Simulation summary

Crystal  Symmetry  Case  lab value  Theory  Volume [Å³/atom]
WRe2Rh2  R-3m  no spin  -  r²SCAN  14.5
TlOH  P$\bar{3}$m1, No. 164  -  -  rev-vdW-DF2  17.9
W3Tc  Pm-3n  -  -  r²SCAN  15.7
SrMgZn  Pnma, No. 62  -  -  PBE  28.1
Rb$_3$Na$_2$Y$_5$O$_{10}$  P$\bar{1}$, No. 2  -  -  r²SCAN  16.3
NaGdCu$_2$F$_8$  I422, No. 97  -  -  r²SCAN  12.5
rucklidgeite (PbBi2Te4)  R-3m  -  -  rev-vdW-DF2  34.5
NaYO$_2$  C2/c, No. 15  -  volume 13.62 Å³/atom (diffraction)  HSE06  13.6
CuS  P4/nmm  -  CuS (P63/mmc): volume 16.82 Å³/atom (55 K, diffraction)  r²SCAN+rVV10  17.0
A15 Cr$_3$Ge  -  -  -  PBE  12.0
Co2Al3F15  P2  -  -  r²SCAN+U  12.5
Cs$_5$MnS$_4$  I$\bar{4}$, No. 82  -  -  PBE  39.6
LiLuO2  R-3m  -  -  PBE  14.5
CdSe  P63/mmc  -  CdSe (P63mc): volume 28.05 Å³/atom (diffraction)  r²SCAN+rVV10  22.9
BiAlBr$_6$  C2/m, No. 12  -  BiAlBr6 (P-1): volume 33.22 Å³/atom (diffraction)  r²SCAN+D4  35.5
zinc-blende GaP  F$\bar{4}$3m, No. 216  -  volume 20.24 Å³/atom (diffraction)  PBE  20.9
Sc$_4$Hf$_6$Co$_2$Ni$_7$  P$\bar{1}$, No. 2  -  -  r²SCAN  16.4
MoO(PO$_4$)  P4/n, No. 85  -  MoO(PO4) (Cc): volume 12.23 Å³/atom (300 K, diffraction)  r²SCAN+rVV10  11.4
BaAuSb  P6$_3$/mmc, No. 194  -  volume 30.23 Å³/atom (diffraction)  HSE06  31.2
Ba$_2$SbBr  R$\bar{3}$m, No. 166  -  -  r²SCAN+rVV10  41.6
CuInI4  I-4  -  -  PBE  44.7
Tl2BaHfTe4  I-42m  -  -  r²SCAN+rVV10  36.3
MnNpF$_6$  Fm$\bar{3}$m, No. 225  -  -  r²SCAN+U  19.5
MgOsSi  P4/nmm  -  -  PBE  17.1